NbMoS2Se2 [P3m1], neutral S-on-Mo antisite, 24-atom cell by PBE (remark: doubtful) -> density of states N(E) averaged over approximately EF ± 0.4 eV 0.553 states/eV per atom
Cu2SnBi [P-6m2, hexagonal], neutral bismuth-on-tin antisite defect (Bi_Sn), 32-atom simulation cell by PBE -> density of states N(E) averaged over approximately EF ± 0.4 eV 0.357 states/eV per atom
RuCoNi [P3m1, trigonal], substitutional gold impurity at the ruthenium site (Au_Ru), x_Au = 25% by r2SCAN+rVV10 -> density of states N(E) averaged over approximately EF ± 0.4 eV 1.061 states/eV per atom, spin polarization ratio near the Fermi energy -45.18 %, M_tot per cell 12.13 Bohr magnetons, highest spin magnetic moment among all atomic sites 2.045 Bohr magnetons
HfTaNbC3 [P3m1], neutral H interstitial, 24-atom cell by LDA -> density of states N(E) averaged over approximately EF ± 0.4 eV 0.267 states/eV per atom
Re2Ru3Pd3 [P-1], Fe substituting for Ru (next to 5 Pd, 3 Re and 4 Ru), 1 in 12 by r2SCAN -> density of states N(E) averaged over approximately EF ± 0.4 eV 1.017 states/eV per atom, spin polarization ratio near the Fermi energy -0.68 %, M_tot per cell 2.18 Bohr magnetons, highest spin magnetic moment among all atomic sites 3.089 Bohr magnetons
PtPBr [P3m1, trigonal], substitutional germanium impurity at the phosphorus site (Ge_P), 1 out of 9 by r2SCAN+D3(BJ) -> density of states N(E) averaged over approximately EF ± 0.4 eV 0.168 states/eV per atom
NbMo3As4 [Pm], Ge substituting for As (site 1 of 4), under -1% of biaxial strain in the (001) plane (on the ordered crystal's own axes), 1 in 16 by PBEsol -> density of states N(E) averaged over approximately EF ± 0.4 eV 0.569 states/eV per atom
manganese aluminium boride MAB phase by WC -> density of states N(E) averaged over approximately EF ± 0.4 eV 0.627 states/eV per atom, spin polarization ratio near the Fermi energy 15.22 %, highest spin magnetic moment among all atomic sites 0.331 Bohr magnetons; vs experiment: ordered moment 0.71 μB (for Mn, 1.6 K, neutron powder diffraction)
TaSiC2 [P3m1, trigonal], substitutional phosphorus impurity at the carbon site (P_C) (site 1 of 6), 1 out of 24 by PBE -> density of states N(E) averaged over approximately EF ± 0.4 eV 0.170 states/eV per atom
Hf5ZrN6 [P2/m, monoclinic] by SCAN -> density of states N(E) averaged over approximately EF ± 0.4 eV 0.290 states/eV per atom
MAX-phase Mo2GaC by PW91 -> density of states N(E) averaged over approximately EF ± 0.4 eV 0.594 states/eV per atom
YCI, substitutional chlorine impurity at the carbon site (Cl_C) in a sheet, x_Cl = 25% by PBE -> density of states N(E) averaged over approximately EF ± 0.4 eV 0.274 states/eV per atom
WAl5 [P6322, hexagonal], substitutional silicon impurity at the aluminum site (Si_Al) (site 2 of 3), 1 out of 30 by r2SCAN -> density of states N(E) averaged over approximately EF ± 0.4 eV 0.196 states/eV per atom
ordered MnSb0.75As0.25 [P-6m2, hexagonal] by r2SCAN -> density of states N(E) averaged over approximately EF ± 0.4 eV 0.418 states/eV per atom, spin polarization ratio near the Fermi energy 6.91 %, highest spin magnetic moment among all atomic sites 3.683 Bohr magnetons
Sn2PbSi [Pmm2, orthorhombic], substitutional indium impurity at the tin site (In_Sn) (next to 2 Pb and 2 Sn), x_In = 25% by PW91 -> density of states N(E) averaged over approximately EF ± 0.4 eV 0.262 states/eV per atom
TiMo2Si6 [C222, orthorhombic] by PBEsol -> density of states N(E) averaged over approximately EF ± 0.4 eV 0.361 states/eV per atom
RuCuAl2 [P4/mmm, tetragonal], neutral ruthenium-on-copper antisite defect (Ru_Cu), 32-atom simulation cell by r2SCAN -> density of states N(E) averaged over approximately EF ± 0.4 eV 0.262 states/eV per atom
Pt3S2Se4 [P3m1, trigonal], neutral platinum vacancy (V_Pt) (site 2 of 3), 36-atom simulation cell by optB88-vdW -> density of states N(E) averaged over approximately EF ± 0.4 eV 0.324 states/eV per atom
germanium (Ge) [I41/amd, tetragonal], neutral interstitial oxygen (O_i), 32-atom simulation cell, +0.5% equibiaxial strain parallel to (001) by LDA -> density of states N(E) averaged over approximately EF ± 0.4 eV 0.027 states/eV per atom
rock-salt titanium(III) nitride, substitutional hafnium impurity at the titanium site (Hf_Ti), 1 out of 16 by LDA -> density of states N(E) averaged over approximately EF ± 0.4 eV 0.399 states/eV per atom
ordered Hf0.75Zr0.25N [Pm-3m, cubic], substitutional molybdenum impurity at the zirconium site (Mo_Zr), 1 out of 4 by LDA -> density of states N(E) averaged over approximately EF ± 0.4 eV 0.317 states/eV per atom
FeB-type titanium monosilicide, substitutional bismuth impurity at the silicon site (Bi_Si), x_Bi = 25% by PBEsol -> density of states N(E) averaged over approximately EF ± 0.4 eV 0.526 states/eV per atom
GeSiC [C2/m, monoclinic], substitutional gallium impurity at the silicon site (Ga_Si), x_Ga = 25% by PBE -> density of states N(E) averaged over approximately EF ± 0.4 eV 0.083 states/eV per atom
WNb2 [P-3m1, trigonal], substitutional tantalum impurity at the tungsten site (Ta_W), biaxially strained by +1% in the (0001) plane ({111} in cubic notation), substituted fraction 1/9 by PBE -> density of states N(E) averaged over approximately EF ± 0.4 eV 0.960 states/eV per atom
NbW3S4Se4 [P3m1, trigonal] by PBE+D3(BJ) -> density of states N(E) averaged over approximately EF ± 0.4 eV 0.200 states/eV per atom
Li2ZrRh4Bi [R-3m, rhombohedral], substitutional silver impurity at the rhodium site (Ag_Rh) (14-fold site), x_Ag = 6.25% by PBE -> density of states N(E) averaged over approximately EF ± 0.4 eV 0.380 states/eV per atom
BaPbNb2O6 [Fm-3m, cubic], neutral barium self-interstitial (Ba_i), 30-atom simulation cell by r2SCAN -> density of states N(E) averaged over approximately EF ± 0.4 eV 0.329 states/eV per atom
FeNi4 [C2/m, monoclinic], substitutional cobalt impurity at the nickel site (Co_Ni), 1 out of 24 by PBE -> density of states N(E) averaged over approximately EF ± 0.4 eV 1.146 states/eV per atom, spin polarization ratio near the Fermi energy -61.95 %, M_tot per cell 32.7 Bohr magnetons, highest spin magnetic moment among all atomic sites 2.802 Bohr magnetons
W [Im-3m] by PBE -> density of states N(E) averaged over approximately EF ± 0.4 eV 0.466 states/eV per atom
α′-Ag3In [Pm-3m, cubic] by r2SCAN (remark: doubtful) -> density of states N(E) averaged over approximately EF ± 0.4 eV 0.312 states/eV per atom
Zr3MoC4 [R-3m, rhombohedral] by LDA -> density of states N(E) averaged over approximately EF ± 0.4 eV 0.275 states/eV per atom
double perovskite Ba2LiOsO6 by PBEsol (remark: doubtful) -> density of states N(E) averaged over approximately EF ± 0.4 eV 0.370 states/eV per atom